Within mBEEF, Ca2SnGeP4 in I-4 is found to have a calculated lowest direct band-gap energy E_dir of 2.163 eV.
Within HSE06, CdHgTe2 in Pmn21 (at 1 GPa) is found to have a calculated lowest direct band-gap energy E_dir of 0.719 eV.
LaOF in F-43m was studied in B1WC, where its calculated lowest direct band-gap energy E_dir equals 6.561 eV.
Within HSE06, hafnia in C2/m is found to have a calculated lowest direct band-gap energy E_dir of 6.622 eV. When HfO2 (phase not stated) is measured, the smallest direct gap is 5.9 eV.
Within HSE06, Ba4SeTe3 in Cmmm is found to have a calculated lowest direct band-gap energy E_dir of 2.388 eV.
Within HSE06, CaBaB₂O₅ in C2 is found to have a calculated lowest direct band-gap energy E_dir of 6.499 eV.
CdSnGeZnS₄ in Pm was studied in evGW0@r2SCAN (remark: doubtful: differences from other cells or methods may come from unequal k-meshes, smearings or other settings), where its calculated lowest direct band-gap energy E_dir equals 1.846 eV.
ZrTeHCl in R3m was studied in HSE06+D3, where its calculated lowest direct band-gap energy E_dir equals 2.550 eV.
Within TPSS, Rb3AuCl2 in Immm is found to have a calculated lowest direct band-gap energy E_dir of 3.520 eV.
Zr₂N₂O in I4/mmm (ε_biax = +0.8% in the (001) plane) was studied in r2SCAN0, where its calculated lowest direct band-gap energy E_dir equals 4.035 eV.
Ba2GeSe4 in Ama2 (-2.4% biaxial strain in the (001) plane) was studied in HSE06, where its calculated lowest direct band-gap energy E_dir equals 2.781 eV.
Li2GeO3 in Cc was studied in LDA, where its calculated lowest direct band-gap energy E_dir equals 3.578 eV. In experiments on Li2GeO3 (Cmc21), the optical gap is 6.0 eV.
Within LDA, HgLi₂GeS₂Se₂ in C2 is found to have a calculated lowest direct band-gap energy E_dir of 1.314 eV.
AcKSe2 in R-3m was studied in HSE06, where its calculated lowest direct band-gap energy E_dir equals 3.599 eV.
Within DD-PBE0, GaZn₂LiSe₄ in I-42m is found to have a calculated lowest direct band-gap energy E_dir of 2.674 eV.
ordered Sc₀.₅Al₀.₅N in P4/nmm was studied in M08-HX, where its calculated lowest direct band-gap energy E_dir equals 3.980 eV.